First-principles data

r²SCAN+U gives CsEuFeO3 (space group Cmcm) a m(Eu) of 6.40 μB and a m(Fe) of -3.52 μB. DFT (r2SCAN) predicts that CoGa₅ (space group I4/mcm) has a L* of 84, a CIELAB a* of 1, a colour coordinate b* of 2 and a colour coordinate C* (CIELAB) of 2. DFT (r2SCAN) gives NiCu₅Au₄ (space group P4/mmm) a formation enthalpy of 0.0 eV atom⁻¹. r²SCAN+rVV10 predicts that AuSbP₂F₁₂ (space group P2₁/c) has a mean Bader effective charge QB of Au of 0.22 e, a mean Bader effective charge QB of Sb of 3.39 e, a mean Bader effective charge QB of P of 2.77 e and a mean Bader effective charge QB of F of -0.76 e. DFT (r2SCAN) gives Sr2PtO4 (space group Cmce) a density of states effective mass for electrons of 2.8 m_0, a NC (300 K) of 1.2e+20 per cm³, a ΔE to next CB of 1.17 eV, a valence-band hole effective mass of 1.9 m_0, a density of states effective mass of holes of 3.2 m_0 and a hole effective density of states (Nv) at 300 K of 1.5e+20 per cm³. DFT (r2SCAN) gives the Mössbauer hyperfine parameters of 99Ru in Hf₆Co₅Ru (space group Immm) a ruthenium isomer shift referenced to metallic ruthenium of 0.17 mm/s, an eQV_zz(Ru) of -0.07 mm/s, an electric field gradient Vzz at Ru of -0.91 ×10²¹ V/m² and an asymmetry parameter η of the Ru EFG tensor of 0.64. DFT (r2SCAN) predicts that CrAl₅ (space group R-3c) has a L* of 84, a CIELAB a* of 0.00, a colour coordinate b* of -1 and a colour coordinate C* (CIELAB) of 1. DFT (r2SCAN) predicts that NbMn₁₂ (space group I-4m2) has an electric field gradient Vzz at Nb of -0.74 ×10²¹ V/m², an asymmetry parameter η of the Nb EFG tensor of 0.00, an abs(CQ) for Nb of 5.75 MHz and a maximum niobium nuclear quadrupole resonance (NQR) frequency of 0.958 MHz. r²SCAN+U gives MnTaO5 (space group Pnma) an electric field gradient Vzz at Mn of 0.96 ×10²¹ V/m², an asymmetry parameter η of the Mn EFG tensor of 0.16, an abs(CQ) for Mn of 7.65 MHz, a maximum manganese nuclear quadrupole resonance (NQR) frequency of 2.28 MHz, an electric field gradient Vzz at Ta of 3.98 ×10²¹ V/m² and an asymmetry parameter η of the Ta EFG tensor of 0.82. r²SCAN+U+rVV10 predicts that RbMoCl₆ (space group C2/c) has an E_hull of 2 meV/atom and a theoretical density of 3.15 g/cc. DFT (r2SCAN) predicts that K₃InF₆ (space group P2₁/c) has a volume per atom of 18 Å3/atom. In experiments on K3InF6 (Fd-3), the volume is 17.36 Å³/atom (diffraction). DFT (r2SCAN) predicts that KOsOF₄ (space group C2/m) has an abs(CQ) for O of 3.87 MHz and a maximum oxygen nuclear quadrupole resonance (NQR) frequency of 1.16 MHz.